Benchmark for TbAu2In (Fm-3m)

Volume
- calculated, r²SCAN: 21 Å³/atom
- calculated, SevenNet-l3i5 (machine-learned potential): 21.63 Å³/atom
- calculated, MACE-MPA-0 (machine-learned potential): 21.62 Å³/atom
- calculated, PBE: 21.83 Å³/atom
- calculated, PBEsol: 20.51 Å³/atom
- expt.: 20.65 Å³/atom (diffraction)

Lattice constant a
- calculated, PBEsol: 6.898 Å
- calculated, PBE: 7.042 Å
- expt.: 6.913 Å